HSE run on BaSrPt2O6 in P31m finished: calculated energy gap = 3.49 eV
r²SCAN run on hexagonal Mg₃Pt₃Au₂B in P-62m, #189 finished: net magnetic moment μ = 0.00 μB/atom
revTPSS run on hexagonal Mn₅Ge₃ finished: max. atomic moment = 3.05 μ_B, magnetisation μ_0M = 1.48 T, absolute spin polarisation at the Fermi level = 23 %, min(E_non-FM) − E_FM = 34 meV per magnetic atom; vs observed: ordered moment = 2.82 μB (hexagonal D8_8 (Mn5Si3 type), single crystal, for Mn, 2 K, isothermal dc magnetization), saturation magnetisation = 1.343 T (bulk material)
r2SCAN+U run on tetragonal NiWO₄ in P-42₁m, #113 finished: net magnetic moment μ = 0.00 μB/atom
r²SCAN run on tetragonal BaCuSeF(102) surface in P4/nmm, #129 (remark: on (102), next to Cu and Se) finished: r2SCAN final-state (FS) energy of H₂ split into neighbouring adsorbates = 1.63 eV
r²SCAN run on Zn2SiS4 in C2221 finished: net magnetic moment μ = 0.00 μB/atom
r²SCAN run on hexagonal NaNbTe₂ in P6₃/mmc, #194 finished: average volume per atom = 25.5 Å³ per atom
r²SCAN run on tetragonal MgNiSi in P4/nmm, #129 finished: average volume per atom = 14.9 Å³ per atom